At the HSE06 level, ordered NaBa₁.₅Ca₂.₅B₃N₆ (space group R3̄m, no. 166) shows a computed band gap of 3.10 eV. According to HSE06, LiBa₂Sr₄CuZnSc₄O₁₀Te₄ (space group C222, no. 21) has a computed band gap of 2.92 eV. According to r²SCAN, Hf₂TiAlB₄ (space group P6₃/mmc, no. 194) has a computed band gap of 0.00 eV. At the HSE06 level, Rb₂CaHgF₆ (space group P2₁/c, no. 14) shows a computed band gap of 5.33 eV. According to HSE06, Nd3TaO7 (space group Cmcm) (remark: 4f levels left out) has a computed band gap of 5.04 eV. According to HSE06, AlV₂O₆F·2H₂O (space group C2/m, no. 12) has a computed band gap of 4.45 eV. At the r²SCAN level, VWC2 (space group P63/mmc) shows a computed band gap of 0.00 eV. At the DD-RSH-CAM with spin-orbit coupling level, In₈Al₄SbAs₁₁ (space group Pm, no. 6) shows a computed band gap of 1.15 eV. According to HSE06, MgBe4O5 (space group I-4) has a computed band gap of 8.11 eV. At the r²SCAN level, Ba₄Sc₂Zr₂O₁₁ (space group P4/mmm, no. 123) shows a computed band gap of 2.21 eV. According to HSEsol, scheelite-type hafnium(IV) silicate has a computed band gap of 6.73 eV. Measurements on HfSiO4 (amorphous) find a band gap of 6.0 eV. At the an optimally tuned hybrid with spin-orbit coupling level, Ag₃TaTe₃Se (space group Pmn2₁, no. 31) shows a computed band gap of 1.28 eV. According to HSE06, GdAgHg₆Cd₄Te₄Se₈ (space group P1, no. 1) has a computed band gap of 0.80 eV. According to r²SCAN, ordered In₀.₅Ga₀.₅Ta₂Te₂ (space group C2/m, no. 12) has a computed band gap of 0.00 eV. At the HSE06 level, AcInO₃ (space group R3c, no. 161) shows a computed band gap of 3.97 eV. At the DD-RSH-CAM level, silicon(IV) sulfide (space group P4₂/nmc, no. 137) shows a computed band gap of 3.22 eV. At the G0W0 with spin-orbit coupling level, arsenious oxide (space group P6₃/mmc, no. 194) shows a computed band gap of 6.62 eV. Experimentally, As4O6 (phase not stated) has a band gap of 4.0 eV. At the HSE06 level, Ac₂Hf₂O₇ (space group Fd3̄m, no. 227) shows a computed band gap of 5.94 eV. According to HSE06, HfMo2O8 (space group P63/m) has a computed band gap of 5.10 eV. At the DD-RSH-CAM with spin-orbit coupling level, Si2AsH4 (space group R-3) shows a computed band gap of 5.16 eV. According to r²SCAN, U₂ZrO₄Cl₈ (space group P1̄, no. 2) has a computed band gap of 1.44 eV. According to LDA, Ga₃Sn₄Sb₃O₂₀ (space group Cmm2, no. 35) has a computed band gap of 1.22 eV. At the r²SCAN+rVV10 level, Nb₅Ge₃C (space group P6₃/mcm, no. 193) shows a computed band gap of 0.00 eV. At the r²SCAN level, Bi₅Ir₃Mo₁₂O₄₈ (space group P1, no. 1) shows a computed band gap of 2.03 eV. According to r²SCAN+rVV10, (H₃O)Ti₂O₃(HF)F₃·2H₂O (space group P1̄, no. 2) has a computed band gap of 2.46 eV. According to r²SCAN, Ni₆Zn₅As₂ (space group R3̄m, no. 166) has a computed band gap of 0.00 eV. At the HSE06 level, EuMg₃(BF₄)₈ (space group C2/m, no. 12) shows a computed band gap of 4.40 eV. At the HSE06 level, ScInS₂ (space group P6₃/mmc, no. 194) shows a computed band gap of 0.92 eV. According to HSE06, RbInTe₂ (space group I4/mcm, no. 140) has a computed band gap of 1.84 eV. According to HSE06, ordered Hg₀.₇₅Zn₀.₂₅Te₀.₂₅S₀.₇₅ (space group R3m, no. 160) has a computed band gap of 0.71 eV. At the HSE06 level, La5YO8(NO3)2 (space group P-1) shows a computed band gap of 3.28 eV. According to HSE06, lutetium oxysulphide (space group P3̄m1, no. 164) has a computed band gap of 4.21 eV. When it is measured, the optical gap is 4.48 eV (at an unstated temperature, by diffuse reflectance, on a powder).